compound  space group  case  functional  remark  volume per atom [A^3/atom]  experiment
Na3CuI4  P-43m  -  r²SCAN  -  39.4  -
Nb<sub>3</sub>Zr<sub>2</sub>C<sub>2</sub>N<sub>3</sub>  I4mm  -3% biaxial strain in the (100) plane  r²SCAN  -  11.3  -
MnTe  P6<sub>3</sub>/mmc  at 0.5 GPa  MACE-MPA-0 (machine-learned potential)  -  23.5  MnTe (P63/mmc) at ambient pressure: volume 25.25 Å³/atom (diffraction)
AgMo<sub>2</sub>Te<sub>4</sub>  Fd-3m  -  PET-OMat-S (machine-learned potential)  -  28.7  -
Tl<sub>3</sub>HgNa<sub>4</sub>  P-4m2  -  PET-OMAD-S (machine-learned potential)  -  25.1  -
Ba2ZrNbO6  P4/mmm  -  PET-MAD-S 1.6 (machine-learned potential)  -  14.3  -
MnTiSr<sub>2</sub>O<sub>6</sub>  P4/mmm  -  GGA-PBE  not the ground state  11.8  -
AuBa<sub>2</sub>SbS<sub>4</sub>  Pmmm  at 0.5 GPa  PET-OMat-S (machine-learned potential)  -  29.3  -
VNb<sub>2</sub>TaO<sub>10</sub>  Pm  -  PET-MAD-S 1.6 (machine-learned potential)  -  13.5  -
fluorite-type CoSi<sub>2</sub>  -  -4.5% biaxial strain in the (001) plane  GFN1-xTB (tight binding)  -  13.5  unstrained CoSi2 (Fm-3m): volume 12.87 Å³/atom (diffraction)
InPd<sub>2</sub>Sr<sub>2</sub>  C2/c  +1.5% biaxial strain in the (100) plane  r²SCAN  -  26.2  unstrained InPd2Sr2 (C2/c): volume 25.54 Å³/atom (diffraction)
InSb  Immm  -1.5% biaxial strain in the (100) plane  GGA-PBE  -  28.0  unstrained InSb (F-43m): volume 33.85 Å³/atom (diffraction)
ZnSiAs<sub>2</sub>  P3m1  -  GGA-PBEsol  -  21.6  -
hcp Ta  P6<sub>3</sub>/mmc  -  GGA-PBE  -  18.7  Ta (P-421m): volume 18.44 Å³/atom (295 K, diffraction)
Hg<sub>4</sub>SSe<sub>3</sub>  P3m1  -  Stillinger-Weber (force field)  -  27.3  -
Ni<sub>2</sub>CoCrB<sub>4</sub>  Pm  +1.5% biaxial strain in the (001) plane  MACE-MPA-0 (machine-learned potential)  -  8.1  -
W  Im-3m  -  revPBE  -  16.4  volume 15.85 Å³/atom (298 K, diffraction)
pyrite-type PtAs<sub>2</sub>  -  -  SevenNet-l3i5 (machine-learned potential)  -  18.6  volume 17.70 Å³/atom (diffraction)
In3PAsSb  P3m1  -  GGA-PBEsol  -  29.1  -
TaSTe  P-6m2  -  rVV10  -  23.5  -
Na2AgF4  Cmmm  -  GGA-PBEsol  -  15.4  -
defect pyrochlore W<sub>2</sub>CsO<sub>6</sub>  -  -3% biaxial strain in the (001) plane  PET-MAD-S 1.6 (machine-learned potential)  -  14.7  -
SnFe<sub>6</sub>LiGe<sub>3</sub>  R3m  -1.6% biaxial strain in the (0001) plane  GGA-PBE  -  13.5  -
NbVHf<sub>2</sub>Si<sub>4</sub>  Pmmm  -  GGA-PBE  -  16.0  -
InGaMnCr<sub>3</sub>  P4mm  -  r²SCAN  -  13.1  -
Zn2SSe  P3m1  +1% uniaxial strain along [11-20]  Stillinger-Weber (force field)  -  21.5  -
Cu2SSe  P3m1  +2% biaxial strain in the (0001) plane  PET-OMat-S (machine-learned potential)  -  19.2  -
TiTaN<sub>2</sub>  P-6  +0.75% biaxial strain in the (0001) plane  GGA-PBEsol  -  10.8  -
ZrCe<sub>2</sub>O<sub>6</sub>  P-3m1  -  LDA  -  12.1  -
NaLiTa2O6  R32  -  GGA-PBEsol  -  11.3  -
InKNa<sub>2</sub>F<sub>6</sub>  Fm-3m  -  PET-MAD-S 1.6 (machine-learned potential)  -  18.2  -
Al<sub>3</sub>Ru  P-6m2  -  MACE-MPA-0 (machine-learned potential)  -  15.0  -